compound; symmetry; case; functional; volume [Å³/atom]; experimental value
CaNb2O6; Pbcn; -; DFT (r2SCAN); 12.6; volume = 12.41 Å³/atom (diffraction)
MoxNb1−xSe2 (x = 0.75); P63/mmc; random-alloy phase; r2SCAN+rVV10; 20.9; -